DFT results

InPO4 [I41/amd] by r2SCAN meta-GGA => ∂Eg/∂p 69.6 meV/GPa, computed volumetric deformation potential of the energy gap -10.5 eV, computed direct-gap volume deformation potential aV -10.5 eV, bulk modulus of elasticity 151 GPa [lab value: InPO4 (Cmcm): bulk modulus = 97 GPa (powder, synchrotron XRD in a diamond anvil cell)]
Cs3Ag2O4 [Cmcm] by r2SCAN meta-GGA => mh* along c 4.8 m0, hole eff. mass (a direction) 46 m0
FeIr2Al4 [R-3m] by r2SCAN meta-GGA => Fe 3d electron count per atom (filled states) 6.8, occupied Fe 3d band center relative to the Fermi level -2.70 eV, Ir 5d electron count per atom (filled states) 8.3, occupied Ir 5d band center relative to the Fermi level -3.39 eV, Al 3p electron count per atom (filled states) 2.2, occupied Al 3p band center relative to the Fermi level -4.17 eV
SrCu12 [I4/mmm] by r2SCAN meta-GGA => principal EFG component Vzz at the Sr site 0.81 ×10²¹ V/m², Sr quadrupolar asymmetry parameter ηQ 0.00, magnitude of CQ(Sr) 6.00 MHz, highest-frequency Sr NQR line 1.00 MHz